Calculations on the (10-10) surface of Pb2Sn2S3Se [R-3m] (4.8 Å film) with HSE06 hybrid DFT yield a calculated minimum direct energy gap of 0.799 eV.
In the lab, GeI2 (P-3m1) shows a band gap of 2.59 eV (optical measurement). With r²SCAN+rVV10, we obtain for GeI2 [R-3m] a calculated minimum direct energy gap of 2.215 eV.
When GaTe0.5Se0.5 (alloy, monoclinic, C2/m) is measured, the band gap is 1.8 eV (nanostructure, photoluminescence). With HLE16, we obtain for a nanosheet of hexagonal Ga₂TeSe [P6₃mc] (3L) a calculated minimum direct energy gap of 0.885 eV.
With DFT (PBEsol), we obtain for the pyrite-type lead(IV) oxide (1 1 0) surface (thickness t = 5.7 Å) (remark: doubtful: the gap is so narrow that the bands may be crossed or inverted) a calculated minimum direct energy gap of 0.174 eV.
With r2SCAN meta-GGA, we obtain for the orthorhombic ZnMgS₂ (1 0 0) surface [Pmn2₁] (thickness t = 11.7 Å) a calculated minimum direct energy gap of 3.537 eV.
Calculations on monoclinic cobalt phosphosulphide (CoPS) [P2₁/c] with HSE06 hybrid DFT yield a calculated minimum direct energy gap of 1.824 eV.
With DFT (PBEsol), we obtain for the trigonal MgBa₂F₆ (101̄0) surface [P3̄m1] (thickness t = 5.0 Å) a calculated minimum direct energy gap of 4.845 eV.
With PBEsol+D3(BJ), we obtain for a nanosheet of monoclinic BiTe₂ [C2/m] (3L) a calculated minimum direct energy gap of 0.480 eV.
With vdW-DF3-opt1, we obtain for a (1 0 0)-oriented surface of tetragonal lithium zinc orthophosphate (LiZnPO₄) [I4̄] (thickness t = 9.5 Å) a calculated minimum direct energy gap of 3.926 eV.
With HSE06 hybrid DFT, we obtain for the monoclinic BiKO₂ (1 0 0) surface [C2/c] (thickness t = 6.4 Å) a calculated minimum direct energy gap of 3.386 eV.
With r2SCAN meta-GGA, we obtain for the orthorhombic Cs₃H₂F (0 0 1) surface [Immm] (thickness t = 6.5 Å) a calculated minimum direct energy gap of 2.927 eV.
Calculations on the monoclinic CuLi₅O₄ (1 0 0) surface [C2/m] (thickness t = 6.7 Å) with HSE06 hybrid DFT yield a calculated minimum direct energy gap of 2.389 eV.
With DFT-LDA, we obtain for a nanosheet of monoclinic Sb₂SSeTe [Cm] (2L) a calculated minimum direct energy gap of 0.346 eV.
With HSE06 hybrid DFT, we obtain for the monoclinic HgPb₂O₂Cl₂ (0 1 0) surface [C2/m] (thickness t = 3.9 Å) a calculated minimum direct energy gap of 4.153 eV.
With HSE06 hybrid DFT, we obtain for a (1 0 0)-oriented surface of orthorhombic caesium calcium bromide (CsCaBr₃) [Cmcm] (thickness t = 8.6 Å) a calculated minimum direct energy gap of 4.545 eV.
Calculations on orthorhombic IrPTe [Pmn2₁] with OFR2 yield a calculated minimum direct energy gap of 1.277 eV.
With HSEsol, we obtain for a (112̄0)-oriented surface of trigonal tristrontium dibismuthide (Sr₃Bi₂) [P3̄m1] (thickness t = 11.2 Å) a calculated minimum direct energy gap of 0.558 eV.
With HISS, we obtain for a film, in (110) orientation, of SnCa₃Se₄ (~12 Å slab cut parallel to {100} of the cubic parent structure, with Mg occupying the outermost Ca sites) a calculated minimum direct energy gap of 1.985 eV.
Calculations on a nanosheet of trigonal Ga₂Mg₂S₅ [P3̄m1] (2L) with HSE06+D3 yield a calculated minimum direct energy gap of 2.495 eV and a reciprocal of the direction-averaged inverse hole effective mass of 0.586 m_e.
Calculations on cubic AlIrZrMg [F4̄3m] with LDA (VWN) yield a calculated minimum direct energy gap of 1.346 eV.
Calculations on the tetragonal Hg₃SeTe₂ (1 0 0) surface [I4̄m2] (thickness t = 9.1 Å) with DFT (PBEsol) yield a calculated minimum direct energy gap of 0.482 eV.
Calculations on a film, in (010) orientation, of yttrium monoaluminate (YAlO₃) (≈11-Å-thick layer, indices in the ordered crystal's lattice basis) with vdW-DF3-opt1 yield a calculated minimum direct energy gap of 3.684 eV.
With r2SCAN meta-GGA, we obtain for the tetragonal AuAgCs₂Cl₂Br₄ (1 0 0) surface [I4/mmm] (thickness t = 15.1 Å) a calculated minimum direct energy gap of 1.048 eV.
Calculations on the orthorhombic Cd₃SSeTe (1 0 0) surface [Imm2] (thickness t = 6.5 Å) with HSE06@PBE yield a calculated minimum direct energy gap of 1.954 eV.
With HSE06 hybrid DFT, we obtain for the monoclinic Rb₂Cs₃I₅ (1 0 0) surface [C2/m] (thickness t = 15.3 Å) a calculated minimum direct energy gap of 3.820 eV.
In experiments on bulk CeO2 (fluorite, Fm-3m), the smallest direct gap is 3.37 eV (powder, diffuse reflectance). Calculations on the (111) surface of ceria (CeO2) [Fm-3m] (6.2 Å film) with HSEsol yield a calculated minimum direct energy gap of 3.638 eV.
Experiment gives bulk SnS2 (P-3m1) a smallest direct gap of 2.88 eV (optical measurement). With r²SCAN+rVV10, we obtain for a nanosheet of 1T-tin(IV) sulfide (2L) a calculated minimum direct energy gap of 2.126 eV.
Calculations on the orthorhombic SnAg₂Te₃ (1 0 0) surface [Cmc2₁] (thickness t = 20.2 Å) with r²SCAN+D3(BJ) yield a calculated minimum direct energy gap of 0.566 eV.
Calculations on the orthorhombic In₄PAs₃ (1 0 0) surface [Pmn2₁] (thickness t = 10.7 Å) with HISS yield a calculated minimum direct energy gap of 1.653 eV.
With HSE06 hybrid DFT, we obtain for the (11-20) surface of GaAl4P2As3 [R3m] (7.9 Å film) a calculated minimum direct energy gap of 2.136 eV.
With HSE06 hybrid DFT, we obtain for a (0 1 0)-oriented surface of monoclinic dibarium silicate (Ba₂SiO₄) [P2₁/m] (thickness t = 5.7 Å) a calculated minimum direct energy gap of 4.396 eV.
With HSE12s+SOC, we obtain for the CaAl2Si2-type Mg₂BaAs₂ (112̄0) surface (thickness t = 8.9 Å) a calculated minimum direct energy gap of 1.838 eV.